rhombohedral LuH2Br in R-3m | r²SCAN+D3(BJ) | volume 14.5 Å³/atom
Ba4Ag3AuSb4 in C2 | r²SCAN | formation energy -0.92 eV/atom
rhombohedral Hf3Bi2 in R-3m | PBEsol | lowest optical phonon at the zone centre (negative if imaginary) 58.28 cm⁻¹
tetragonal W4VRu in P4/mmm | SevenNet-0 (machine-learned potential) | bulk modulus 306 GPa
Mg3Sc4Ru in P4/mmm | r²SCAN | lattice constant a 3.260 Å | lattice constant c 16.39 Å | density 3.373 g/cm³ | mean distance to the nearest neighbour 3.020 Å
orthorhombic W2CrMo3 in Amm2 | PET-OMat-S (machine-learned potential) | bulk modulus 258 GPa
orthorhombic CaSnO2 in Pmmn | r²SCAN | volume 18.8 Å³/atom
monoclinic NbOClBr2 in C2, -2.4% strain applied along the [100] axis | r²SCAN+D3(BJ)-ATM | energy relative to the unstrained cell 1.033 meV/atom | uniaxial stress, positive in tension -0.568 GPa
t-HfO2, biaxially strained by -2.4% in the (100) plane | r²SCAN | volume 10.8 Å³/atom; vs lab value: unstrained HfO2 (P21/c): volume = 11.53 Å³/atom (diffraction)
monoclinic C2BiO3 in C2/m, biaxially strained by -0.8% in the (100) plane | HSE06+D3 | theoretical smallest direct gap 3.847 eV | energy relative to the unstrained cell 1.046 meV/atom | mean in-plane stress, positive in tension -1.222 GPa
tetragonal CdHg2SnTe4 in I-4, lattice fixed to that of CdHg2ZnTe4 | MACE-MPA-0 (machine-learned potential) | lowest optical phonon at the zone centre (negative if imaginary) -40.40 cm⁻¹
rhombohedral ZnMn4S2Te3 in R3m, lattice fixed to that of ZnCd4S2Te3 | r²SCAN | largest spin moment on one atom 4.647 μB
LiMgPdSn-type MnCoNiAl | PBEsol | density of states within about 0.2 eV of the Fermi level 0.567 states/eV per atom | mean Fermi velocity 3.696 10⁵ m/s | spin polarisation near the Fermi level -14.83 % | shear modulus (Hill average) 90.77 GPa | Young's modulus (Hill average) 234.2 GPa | elastic constant C11 244.1 GPa
CuAl3 in C2/c | r²SCAN | phonon-limited resistivity at 300 K 5.1 μΩ cm
NaRhTe2 in R-3m | PBEsol | elastic constant C33 45.85 GPa | elastic constant C44 15.33 GPa | Poisson's ratio (Hill average) 0.293 | longitudinal speed of sound in a polycrystal 3.392 km/s | transverse speed of sound in a polycrystal 1.837 km/s | elastic Debye temperature 208.9 K
low-pressure Mg3BN3, biaxially strained by +0.5% in the (11-20) plane | HSE06 | lattice constant a 3.540 Å | lattice constant c 16.11 Å | density 2.401 g/cm³ | mean distance to the nearest neighbour 1.740 Å | shortest distance from Mg to its first shell of neighbours 2.038 Å | longest distance from Mg to its first shell of neighbours 2.141 Å; vs lab value: Mg3BN3 (hexagonal, Mg3BN3(I), low-pressure phase, P63/mmc): density = 2.39 g/cm³; unstrained Mg3BN3 (P63/mmc): a = 3.545, c = 16.035 Å (diffraction)
orthorhombic ordered Sn0.25Si0.25Ge0.5 in Pmc2_1 | HSE06 | theoretical band gap 0.34 eV
orthorhombic Sn3Si6C in Imm2 | PET-OMat-S (machine-learned potential) | elastic Debye temperature 375.6 K
rhombohedral KLi2Cu3P2 in R-3m | PET-OMAD-S (machine-learned potential) | bulk modulus 42 GPa
monoclinic Ti2Pt2S3Se5 in Pm | SCAN+rVV10 | density of states within about 0.4 eV of the Fermi level 0.241 states/eV per atom
trigonal ordered ZrSe1.5Te0.5 in P3m1 | rev-vdW-DF2 | lowest optical phonon at the zone centre (negative if imaginary) 24.18 cm⁻¹
tetragonal Sr2CuO4 in I4/mmm, at 16 GPa | r²SCAN+D3(BJ) | density of states within about 0.2 eV of the Fermi level 0.161 states/eV per atom
tetragonal CsRbCa2AsSb in P4mm | DD-RSH-CAM | theoretical band gap 2.52 eV
orthorhombic Al6P5As in C222, +2.4% strain along [010], no Poisson relaxation | HSE06 | theoretical band gap 2.17 eV
trigonal TaWSiC3 in P3m1 | PBEsol | formation energy 0.22 eV/atom
trigonal CaCu2Se2 in P-3m1 | HSEsol | mean electron effective mass 0.15 m_e
monoclinic Sr2TiZrO6 in C2/m | HISS | theoretical smallest direct gap 5.055 eV | shear modulus (Hill average) 73.43 GPa | Young's modulus (Hill average) 194.7 GPa | Poisson's ratio (Hill average) 0.326 | longitudinal speed of sound in a polycrystal 7.272 km/s | transverse speed of sound in a polycrystal 3.697 km/s
rhombohedral BiAlO3 in R-3 | HSE06+D3(BJ) | theoretical band gap 4.09 eV
tetragonal BiCuSeO in P4/nmm | PBEsol | volume 16.9 Å³/atom
rhombohedral Ba2AuAs in R-3m | vdW-DF3-opt1 | theoretical band gap 0.59 eV
tetragonal Ru2Al3 in I4/mmm | r²SCAN | density of states within about 0.2 eV of the Fermi level 0.244 states/eV per atom
tetragonal V5Fe in P4/mmm | PBEsol | volume 12.3 Å³/atom